Simulation summary

| crystal | theory | mean atomic volume [Å3/atom] | experiment |
|---|---|---|---|
| hexagonal close-packed ruthenium | GGA-PBEsol | 13.3 | volume 13.55 Å³/atom (diffraction) |